Calculated properties

compound & symmetry & system & functional & remark & result & experimental value \\
\hline
TiBrCl & Imma, No. 74 & - & DFT-LDA & doubtful & electron effective mass m* 1.28 m_e & - \\
SnPb2SeTe2 & P-3m1, No. 164 & +2.4% uniaxial strain along [11-20] & DFT (PBEsol) & doubtful: the gap is so narrow that the bands may be crossed or inverted & calculated electronic band gap 0.04 eV & - \\
24R-SiC & - & at 8 GPa & Tersoff (force field) & - & volume 9.8 Å³/atom & SiC (24-layer polytype, R3m) at ambient pressure: volume = 10.37 Å³/atom (diffraction) \\
Pb4GeSn3 & Cm & - & PET-OMat-S (machine-learned potential) & - & enthalpy of formation 0.18 eV per atom & - \\
HfNBr & - & sheet & revPBE & - & ionization potential (IP) 6.25 eV & - \\
Ge2SbS2I3 & Cmcm & - & r2SCAN+rVV10 & doubtful: it includes the strain energy of another functional's geometry & enthalpy of formation -0.41 eV per atom & - \\
Ca4PSbO & I4mm, No. 107 & +1.6% biaxial strain in the (001) plane & HSE06@PBE & - & calculated electronic band gap 2.05 eV & - \\
Ti2AlGaO6 & R3, No. 146 & -1.5% biaxial strain in the (0001) plane & DFT (PBEsol) & - & volume 9.7 Å³/atom & - \\
IrPtCu9Al & Imm2, No. 44 & -4.5% biaxial strain in the (001) plane & DFT-LDA & - & length of lattice vector a 3.498 angstrom; lattice constant b 6.889 angstrom; lattice parameter c 11.46 angstrom; ρ 11.86 g/cm^3; mean nearest-neighbour (NN) spacing 2.443 angstrom; shortest Pt–X distance (X in the first shell) 2.494 angstrom & - \\
HfVN2 & P4/mmm, No. 123 & - & MACE-MPA-0 (machine-learned potential) & - & wavenumber of the lowest-lying optical phonon at the Brillouin zone centre (negative if imaginary) 85.50 cm-1 & - \\
TiMoIr3Co3 & P-4m2 & +1% biaxial strain in the (001) plane & DFT (PBEsol) & - & density of electronic states g(E) within roughly 0.2 eV on either side of the Fermi level 0.707 states/eV per atom; elastic strain energy 3.724 meV/atom; half-trace of the in-plane stress tensor (compression negative) 4.775 GPa & - \\
TaNb3N4 & Imm2, No. 44 & +1.2% biaxial strain in the (001) plane & MACE-MPA-0 (machine-learned potential) & - & volume 11.0 Å³/atom & - \\
CrTe2 & - & sheet & DFT (PBEsol) & - & magnetization M 0.00 Bohr magnetons per atom & - \\
CaSrTi2O6 & Pmm2, No. 25 & -1.5% biaxial strain in the (001) plane & rigid-ion Morse (force field) & doubtful: it relaxed to a cell whose proportions differ from the given one's by over 8% & elastic strain energy 4.807 meV/atom; half-trace of the in-plane stress tensor (compression negative) -4.481 GPa & - \\
Ti4Al2CN & P-3m1, No. 164 & at 5 GPa & PET-OMat-S (machine-learned potential) & - & volume 13.2 Å³/atom & - \\
H4FeO2Cl2 & C2/m, No. 12 & +0.5% biaxial strain in the (010) plane & DFT (PBEsol) & - & magnetization M 0.44 Bohr magnetons per atom & unstrained H4FeO2Cl2 (C2/m): saturation moment per atom = 0.4722 μB (in a saturating field, 4 K, static-field magnetization) \\
Ta2NbSe2Te4 & Cm, No. 8 & -1.5% uniaxial strain along [001] & PBE+D3(BJ) & - & density of electronic states g(E) within roughly 0.2 eV on either side of the Fermi level 0.355 states/eV per atom; elastic strain energy 1.535 meV/atom; applied uniaxial stress (σ > 0 for tension) -1.255 GPa & - \\
Nb3VC2 & P3m1, No. 156 & +2.4% shear strain between [0001] and [11-20] & HSE06+D3(BJ) & - & calculated electronic band gap 0.00 eV & - \\
cubic Si3N4 & - & - & CHGNet 0.3.0 (machine-learned potential) & - & Voigt–Reuss–Hill shear modulus 143.3 GPa; Young's modulus (Voigt–Reuss–Hill average) 359.7 GPa; energy relative to the P63/m phase 152.1 meV/atom; Voigt-Reuss-Hill Poisson ratio ν_VRH 0.255; empirically estimated Vickers hardness 21.64 GPa; longitudinal sound velocity v_l (polycrystalline) 10.50 km s⁻¹ & shear modulus = 148 GPa (γ, spinel, nanoindentation), Young's modulus = 583.8 GPa (cubic spinel (gamma), ceramic, Brillouin scattering), Poisson's ratio = 0.28 (γ, 298 K), Vickers hardness = 35 GPa, longitudinal speed of sound = 12.55 km/s (cubic spinel (gamma), ceramic, Brillouin scattering) \\
FeCoNi2 & Pmm2 & - & DFT (PBEsol) & - & magnetization M 1.38 Bohr magnetons per atom & - \\
alpha-CdSO4 & Pmn21, No. 31 & - & DFT (PBE) & - & length of lattice vector a 6.588 angstrom; lattice constant b 4.857 angstrom; lattice parameter c 4.888 angstrom; ρ 4.426 g/cm^3; mean nearest-neighbour (NN) spacing 1.622 angstrom; shortest O–X distance (X in the first shell) 1.479 angstrom & a = 6.558, b = 4.698, c = 4.719 Å (diffraction, on the paper's own axes), density = 4.69 g/cm³ (293 K) \\
SrBiCuSe3 & Cmcm, No. 63 & on the lattice of SrBiCuS3 & PBE+D3(BJ) & - & calculated direct band gap 1.507 eV & - \\
Li2TaNbO6 & P4/m, No. 83 & - & DFT (PBE) & - & volume 11.6 Å³/atom & - \\
ZrSi5N8 & I-4, No. 82 & -1.6% uniaxial strain along [100] & GFN1-xTB (tight binding) & - & elastic strain energy 0.876 meV/atom; applied uniaxial stress (σ > 0 for tension) -1.569 GPa & - \\
Mg4CuO5 & I4/mmm, No. 139 & +1% biaxial strain in the (001) plane & PET-OMat-S (machine-learned potential) & - & volume 9.7 Å³/atom & - \\
MgZnO2 & P3m1 & - & DFT (PBE) & - & calculated electronic band gap 1.56 eV & Mg0.5Zn0.5O (alloy): band gap = 4.5 eV (film) \\
Ni3SSe2 & Cmcm, No. 63 & - & r2SCAN meta-GGA & - & volume 17.0 Å³/atom & - \\
HfTe2 & P-3m1, No. 164 & - & DFT-LDA & - & density of electronic states g(E) within roughly 0.2 eV on either side of the Fermi level 0.315 states/eV per atom; mean magnitude of the group velocity on the Fermi surface 5.567 10⁵ m/s & - \\
TaNbSb2 & Imm2, No. 44 & - & PET-MAD-S 1.6 (machine-learned potential) & - & volume 21.4 Å³/atom & - \\
W2S3Se & Cm, No. 8 & at 4 GPa & GFN1-xTB (tight binding) & - & volume 16.4 Å³/atom & - \\
Sr2CaGa3Ge3H3 & R3, No. 146 & - & PET-OMat-S+D3(BJ) (machine-learned potential) & - & wavenumber of the lowest-lying optical phonon at the Brillouin zone centre (negative if imaginary) 93.46 cm-1 & - \\
HfTiO4 & I41md, No. 109 & +0.75% biaxial strain in the (001) plane & DFT (PBE) & - & calculated electronic band gap 2.30 eV & HfTiO4 (orthorhombic, Pbcn): optical gap = 3.42 eV (film, annealed, indirect allowed transition, XPS Hf:Ti 0.38:0.62, optical absorption) \\